Formula & Symmetry & Case & expt. & Method & Computed electronic band gap [eV] \\
\hline
AlIn₃N₄ & P3m1, #156 & - & - & GW (G0W0@PBE) & 0.72 \\
AlGaN₂ & P4/mmm, #123 & -3% uniaxial strain along [001] & - & PBEsol & 1.17 \\
AlBMo MAB phase & Cmcm, #63 & - & band gap 0 eV (metallic, no gap) & TPSS & 0.00 \\
F₆PdZn & R3̄, #148 & on the lattice of PdCdF6 & - & HSE06@PBE & 3.52 \\
ZnTe & F-43m & - & band gap 2.25 eV (sphalerite, at Γ) & GW (G0W0@PBE) & 2.26 \\
hexagonal gallium mononitride & - & -2% biaxial strain in the (0001) plane & unstrained GaN (wurtzite, P63mc): band gap 3.5 eV (300 K) & HSE06@PBE & 3.30 \\
rock-salt scandium(III) nitride & - & +1.5% biaxial strain in the (001) plane & unstrained ScN (rock salt, Fm-3m): band gap 1.2 eV (ARPES) & PW91 & 0.00 \\
rock-salt CdS & Fm-3m & - & CdS (P63mc): band gap 2.4 eV (bulk) & HSE06@PBE & 1.13 \\
wurtzite ZnS & P63mc & at 2.5 GPa & ZnS (2H, P63mc) at ambient pressure: band gap 3.91 eV (2 K, gap at Gamma) & GW (G0W0@PBE) & 3.58 \\
rock-salt barium monosulfide & Fm3̄m, #225 & +1.6% biaxial strain in the (001) plane & unstrained BaS (rock salt, Fm-3m): band gap 3.8 eV (indirect) & PBE+D3(BJ) & 2.33 \\
MgPbSnSe3 & P3m1 & - & - & HSE03 & 0.37 \\
rhombohedral elemental bismuth & - & - & smallest direct gap 0.01 eV (0 K, L-point gap of a semimetal, indirect band overlap) & PBEsol & 0.00 \\
GaAl3As4 & P-43m & - & Ga0.25Al0.75As (alloy, F-43m): band gap 2.0 eV (300 K, indirect, Schottky barrier photoresponse) & HSE06+D3(BJ) & 1.92 \\
ZB indium monophosphide & - & -2.4% uniaxial strain along [110] & unstrained InP (F-43m): band gap 1.35 eV (300 K) & HSE06@PBE & 1.27 \\
trilithium antimonide & Fm3̄m, #225 & +0.8% uniaxial strain along [110] & unstrained Li3Sb (β, Fm-3m): band gap 1.25 eV & PBE0@PBE & 1.78 \\
villiaumite (sodium fluoride) & - & - & band gap 11.6 eV (NaCl structure) & GW (G0W0@PBE) & 10.67 \\